With HSE06, we obtain for a film with its surfaces parallel to the (100) planes of InGaAs2 (t_film ≈ 12 Å, surface ∥ parent {11-20}_hex) a computed minimum direct band gap of 1.639 eV.
With r²SCAN, we obtain for anatase TiO2 (space group I41/amd) a computed minimum direct band gap of 2.852 eV. When it is measured, the smallest direct gap is 3.5 eV (anatase).
With r²SCAN+D4, we obtain for a freestanding sheet of orthorhombic AgNO2 (silver(I) nitrite) (space group No. 44) (2-layer slab) a computed minimum direct band gap of 1.890 eV.
With PBEsol, we obtain for monoclinic AlB3N3P (space group No. 8) a computed minimum direct band gap of 0.880 eV.
Calculations on a freestanding sheet of monoclinic Hf2ZrSe6 (space group No. 12) (2-layer slab) with HSE06 yield a computed minimum direct band gap of 1.187 eV.
With rev-vdW-DF2, we obtain for ZnPS3 (space group C2/m) a computed minimum direct band gap of 2.369 eV.
Calculations on trigonal MgZnSSe (11-20) (space group No. 156) (t_film = 12.1 Å) with PBE0@PBE yield a computed minimum direct band gap of 4.047 eV.
Calculations on rhombohedral Cd5SeTe4 (010) (space group No. 160) (t_film = 9.1 Å) with LDA yield a computed minimum direct band gap of 1.287 eV. As measured, bulk Cd5SeTe4 (alloy, F-43m) has a band gap of 1.43 eV (photoluminescence).
With HSE06@PBE, we obtain for zinc-blende hafnium monocarbide (110) (space group No. 216) (t_film = 7.1 Å) a computed minimum direct band gap of 1.056 eV.
With HSE06, we obtain for rhombohedral MgZn4SSe4 (11-20) (space group No. 160) (t_film = 8.0 Å) a computed minimum direct band gap of 3.218 eV.
With PBE, we obtain for rhombohedral SrMgSeTe (11-20) (space group No. 160) (t_film = 6.5 Å) a computed minimum direct band gap of 1.804 eV.
Calculations on a (100) slab of orthorhombic CuInSe2 (copper indium selenide) (space group No. 31) (t_film = 6.2 Å) with HSE06 yield a computed minimum direct band gap of 1.419 eV. As measured, bulk CuInSe2 (chalcopyrite, I-42d) has a band gap of 1.04 eV (single crystal, 300 K, spectroscopic ellipsometry).
With HSE06, we obtain for a sheet of 2H-WSSe (space group P63mc) (2 layers) a computed minimum direct band gap of 1.628 eV. In experiments on WSSe (alloy, P63/mmc), the optical gap is 1.77 eV (1 layer, micro-photoluminescence peak).
Calculations on rhombohedral BaPbS2 (11-20) (space group No. 166) (t_film = 4.3 Å) with HSE06@PBE yield a computed minimum direct band gap of 3.241 eV.
Calculations on tetragonal SnGeO4 (100) (space group No. 113) (t_film = 9.2 Å) with HSE06@PBE yield a computed minimum direct band gap of 3.299 eV.
With HSE06@PBE, we obtain for a freestanding sheet of 3R-gallium(II) selenide (3-layer slab) a computed minimum direct band gap of 2.121 eV. In the lab, GaSe (R3m) shows a band gap of 3.5 eV (film, doped, 1 layer, 77 K, Scanning tunnelling spectroscopy).